Simulation summary

PBE gives AlInSc<sub>2</sub>N<sub>4</sub> [P2/m] a formation energy from the elements of -1.07 eV/atom.

PET-MAD-S 1.6+D3(BJ) (machine-learned potential) predicts that ordered Cd<sub>0.5</sub>Hg<sub>0.5</sub>Te [P3m1] ((0001) biaxial strain, ε = +1.5%) has a mean atomic volume of 35.4 A^3/atom.

PBEsol gives AlCdZn [P4mm] (remark: doubtful: the cell is unstable against strain in DFT) a C<sub>11</sub> of 101.3 GPa, a C<sub>12</sub> of 46.41 GPa, a C<sub>13</sub> of 49.11 GPa, a C<sub>33</sub> of 125.1 GPa and a C<sub>44</sub> of -18.50 GPa.

HSE06 gives an atomically thin sheet of GeSSe (in the unit cell of SnSSe) a calculated minimum direct band gap of 1.481 eV.

PBE predicts that Ni<sub>2</sub>PdPtFe<sub>2</sub> [P2/m] has a net spin moment of 1.28 μB/atom.

PBEsol gives MnCdSeTe [R3m] (+2% strain applied along the [0001] axis) (remark: not the ground state) a net spin moment of 1.25 μB/atom.

PBE+D3(BJ) gives TaPI [P-6m2] (P-6m2 site ordering, fraction of unlike pairs = 5%) a mean atomic volume of 22.1 A^3/atom.

PBEsol gives Cr<sub>3</sub>Nb<sub>2</sub>Hf<sub>3</sub>N<sub>8</sub> [Pm] a formation energy from the elements of -1.18 eV/atom.

PBEsol gives FeRu [Pm-3m] a formation energy from the elements of 0.21 eV/atom.

MACE-MPA-0 (machine-learned potential) predicts that AgKO [F-43m] (remark: doubtful: the cell is unstable against strain in DFT) has a C<sub>11</sub> of 92.44 GPa, a C<sub>12</sub> of 17.63 GPa and a C<sub>44</sub> of -35.36 GPa.

PBEsol predicts that Sn<sub>4</sub>Ni<sub>3</sub> [C2/m] ((010) biaxial strain, ε = +1.6%) has a d<sub>max</sub> from Ni to its first coordination shell of 2.780 angstrom and a lattice strain Δd/d<sub>0</sub> of the (010) planes of -1.607 %.

PBEsol predicts that L10 FeNi (remark: without LO-TO splitting) has a top zone-centre optical mode of 300 1/cm.

AM05 gives Ba<sub>8</sub>NBi<sub>4</sub>F [C2/m] (+1% strain applied along the [001] axis) a mean atomic volume of 38.0 A^3/atom.

LAK predicts that NbAg5Sn2 [Pmm2] has a N(E) within ~0.2 eV of E<sub>F</sub> of 0.495 states/eV per atom.

rSCAN predicts that Ni<sub>4</sub>CoSi<sub>10</sub> [I4/m] ([001]–[100] shear strain: +1.5%) has a calculated band gap of 0.00 eV.

PBEsol predicts that CoNi2TeO6 [R3] has a spin polarisation near the Fermi level of -98.59 % and a largest local spin magnetic moment μ<sub>spin</sub> of 2.487 μ_B.

PBEsol predicts that Hf<sub>4</sub>CN<sub>3</sub> [Cmmm] ((100) biaxial strain, ε = +1%) has a mean atomic volume of 11.7 A^3/atom.

MACE-MPA-0 (machine-learned potential) predicts that CuAuO<sub>4</sub> [Amm2] (remark: doubtful: it relaxed to a cell whose proportions differ from the given one's by over 8%) has a formation energy from the elements of -0.02 eV/atom.

vdW-DF-C09 predicts that Mo<sub>3</sub>TaTi<sub>2</sub> [Cmmm] ((001) biaxial strain, ε = +2%) has a N(E) within ~0.2 eV of E<sub>F</sub> of 1.002 states/eV per atom.

PBE gives Al<sub>2</sub>BiScO<sub>6</sub> [R3] ([0001] axis strained by +1.6%, remaining dimensions unchanged) (remark: without LO-TO splitting) a top zone-centre optical mode of 680 1/cm.

rev-vdW-DF2 gives ZrW<sub>3</sub>Se<sub>4</sub>Te<sub>4</sub> [P3m1] a formation energy from the elements of -0.42 eV/atom.

revPBE+D3(BJ) predicts that Si<sub>2</sub>GeO<sub>6</sub> [C2] (+2.25% (001) biaxial strain, out-of-plane dimension fixed) has an electron effective mass m* of 0.57 m_e.

r2SCAN gives VNb<sub>4</sub>Ta<sub>3</sub>N<sub>8</sub> [Cm] a N(E) within ~0.4 eV of E<sub>F</sub> of 0.094 states/eV per atom.

PET-MAD-S 1.6 (machine-learned potential) gives AlYIn<sub>2</sub>N<sub>4</sub> [P3m1] (remark: without LO-TO splitting) a top zone-centre optical mode of 801 1/cm.

mBJ gives ScGe<sub>2</sub>TaO<sub>6</sub> [Fm-3m] (pressure: 4 GPa) a calculated band gap of 2.67 eV.

PET-OMat-S (machine-learned potential) predicts that Mn2IrCu [Pmmm] has a bulk modulus of 173 GPa.

LDA predicts that Ca<sub>2</sub>H<sub>3</sub>PO<sub>6</sub> [P-62m] (+1.2% strain applied along the [0001] axis) has an electron effective mass m* of 0.47 m_e.

r2SCAN predicts that a sheet of GeSb2SeTe3 (+1.2% biaxial strain in its plane) (remark: doubtful) has a VBM depth below vacuum of 5.20 eV.

r2SCAN predicts that FeV<sub>4</sub>S<sub>8</sub> [F-43m] has a N(E) within ~0.4 eV of E<sub>F</sub> of 0.358 states/eV per atom, a spin polarisation near the Fermi level of -43.48 % and a largest local spin magnetic moment μ<sub>spin</sub> of 3.572 μ_B.

PBEsol gives an atomically thin sheet of ordered MoS<sub>1.5</sub>Se<sub>0.5</sub> (remark: doubtful) a VBM depth below vacuum of 5.97 eV.

PET-MAD-S 1.6+D3(BJ) (machine-learned potential) gives PtS2 [P-3m1] (remark: doubtful: it relaxed to a cell whose proportions differ from the given one's by over 8%) a mean atomic volume of 18.5 A^3/atom. In experiments on it, the volume is 18.26 Å³/atom (diffraction).

SevenNet-0 (machine-learned potential) predicts that TiNbSiGe [Pm] has a bulk modulus of 141 GPa.